Cu2CdSnTe4 in I-42m, +3% uniaxial strain along [110] / GGA-PBEsol / volume 29.6 Å³/atom
Na2AuCoO4 in Pm, -2% biaxial strain in the (100) plane / CHGNet 0.3.0 (machine-learned potential) / volume 14.1 Å³/atom
InPd$_{5}$Zr$_{4}$ in P4/mmm / GGA-PBEsol / volume 18.0 Å³/atom
PtPdNi2 in R-3m, spins ferromagnetic / GGA-PBEsol / volume 12.9 Å³/atom
Pd$_{5}$Eu in P6/mmm, -0.5% biaxial strain in the (0001) plane / PET-OMat-S (machine-learned potential) / volume 18.6 Å³/atom
Al$_{5}$Ga$_{3}$N$_{7}$Sb in P3m1 / GGA-PBEsol / volume 12.7 Å³/atom
Mg12Zn2In3Ga in P-6, +2% biaxial strain in the (10-10) plane / GGA-PBEsol / volume 21.3 Å³/atom
Ga$_{2}$PbAu$_{2}$ in P6$_{3}$/mmc / DFT-LDA / volume 20.6 Å³/atom
Pb$_{3}$Ca in Pm$\bar{3}$m, -2% biaxial strain in the (001) plane / DFT-LDA / volume 27.1 Å³/atom [measured: unstrained Pb3Ca (Pm-3m): volume = 29.25 Å³/atom (diffraction)]
SrHOI in C2/m / r²SCAN / volume 24.0 Å³/atom
Ru$_{3}$Mo$_{2}$ in P3m1 / r²SCAN / volume 14.4 Å³/atom
RhRuSr$_{2}$O$_{6}$ in R$\bar{3}$ / CHGNet 0.3.0 (machine-learned potential) / volume 12.6 Å³/atom
wurtzite ZnS, started as wurtzite / PET-OMat-S (machine-learned potential) / volume 20.2 Å³/atom [measured: volume = 19.81 Å³/atom (diffraction)]
MnRh2Ni6 in C2/m / r²SCAN (remark: doubtful) / volume 11.7 Å³/atom
Ge$_{3}$Si in Imm2 / GGA-PBEsol / volume 22.1 Å³/atom
TaHfScO$_{6}$ in P$\bar{3}$1c / SevenNet-0 (machine-learned potential) / volume 12.3 Å³/atom
Sn$_{2}$Si$_{2}$CGe$_{3}$ in Cmm2 / r²SCAN / volume 21.3 Å³/atom
AlGa$_{2}$InP$_{2}$N$_{2}$ in P2 / GGA-PBEsol / volume 16.3 Å³/atom
SiS$_{2}$ in Pa$\bar{3}$ / rev-vdW-DF2 / volume 15.8 Å³/atom [measured: SiS2 (I-42d): volume = 21.34 Å³/atom (diffraction)]
ScBr$_{2}$I in C2/m, +2.4% biaxial strain in the (001) plane / rev-vdW-DF2 / volume 34.1 Å³/atom
CuNiRu in Imm2, at 2.5 GPa / DFT-LDA / volume 11.4 Å³/atom
Ta$_{2}$Sr$_{3}$NaO$_{9}$ in P$\bar{3}$m1 / r²SCAN / volume 13.7 Å³/atom
Al$_{2}$B$_{3}$N$_{5}$ in I$\bar{4}$m2 / r²SCAN / volume 7.6 Å³/atom
HgTe in P6$_{3}$/mmc / r²SCAN (remark: doubtful: it relaxed to a cell whose proportions differ from the given one's by over 8%) / volume 36.5 Å³/atom [measured: HgTe (F-43m): volume = 33.70 Å³/atom (diffraction)]
AlIn$_{3}$P$_{4}$ in R$\bar{3}$m, -3% uniaxial strain along [0001] / GGA-PBEsol / volume 19.0 Å³/atom
Lu$_{2}$S$_{3}$ in R$\bar{3}$m / PET-MAD-S 1.6+D3(BJ) (machine-learned potential) / volume 24.7 Å³/atom
CdMgRb$_{2}$F$_{6}$ in Fm$\bar{3}$m, +2% biaxial strain in the (001) plane / r²SCAN / volume 15.5 Å³/atom
Au$_{3}$AlSbBi in P2$_{1}$/m / GGA-PBEsol / volume 21.5 Å³/atom
AgAuPd$_{6}$ in P4/mmm / GGA-PBEsol / volume 15.1 Å³/atom
Y$_{4}$AsSb$_{2}$Se in Imma, Imma order with 62% unlike pairs / PET-OMat-S (machine-learned potential) / volume 27.2 Å³/atom
AlGaAs$_{2}$ in Pmc2$_{1}$ / SevenNet-l3i5 (machine-learned potential) / volume 23.7 Å³/atom
GaCu$_{2}$AuMg$_{4}$ in R$\bar{3}$m / r²SCAN+SOC / volume 16.4 Å³/atom